First-principles data

ThCr2Si2-type BaPd2As2, at 4.5 GPa; r2SCAN; volume: 20.2 Å^3/atom
D019 Ti3Al, +2.4% biaxial strain in the (10-10) plane; r2SCAN-L; volume: 17.0 Å^3/atom [measured: unstrained Ti3Al (P63/mmc): volume 16.72 Å³/atom (300 K, diffraction)]
TiNi7 in P-6m2; r2SCAN; volume: 11.0 Å^3/atom
Pt8Ag in I4/mmm; SevenNet-0 (machine-learned potential); volume: 16.0 Å^3/atom
InGa6As7 in R3m; HSE06; volume: 23.6 Å^3/atom
C15 PuNi2; MACE-MPA-0 (machine-learned potential); volume: 15.1 Å^3/atom [measured: volume 15.29 Å³/atom (diffraction)]
Cs2NiRhS4 in P2/c, -1% uniaxial strain along [010]; r2SCAN; volume: 22.1 Å^3/atom
Ti4CuNi in P4/mmm; MACE-MPA-0 (machine-learned potential); volume: 15.1 Å^3/atom
SrZrO3 in Pnma, +1.2% uniaxial strain along [100]; CAM-B3LYP; volume: 14.0 Å^3/atom [measured: unstrained SrZrO3 (Pnma): volume 13.79 Å³/atom (diffraction)]
Pu2O2S in P-3m1, +2.4% uniaxial strain along [0001]; r2SCAN; volume: 17.9 Å^3/atom [measured: unstrained Pu2O2S (P-3m1): volume 18.13 Å³/atom (diffraction)]
ScAgCu2F8 in I-4; PBEsol; volume: 12.1 Å^3/atom
Pd5Ge in Cmme; vdW-DF3-opt1; volume: 14.7 Å^3/atom
Ir2Pt2Cu3 in C2/m; r2SCAN; volume: 13.6 Å^3/atom
Mg2Ga in P-62c; r2SCAN; volume: 19.6 Å^3/atom [measured: volume 20.15 Å³/atom (diffraction)]
Pb3SrTa2S9 in P-3m1; HSE06; volume: 27.4 Å^3/atom
Sc2Se3 in Fddd; PBEsol; volume: 23.2 Å^3/atom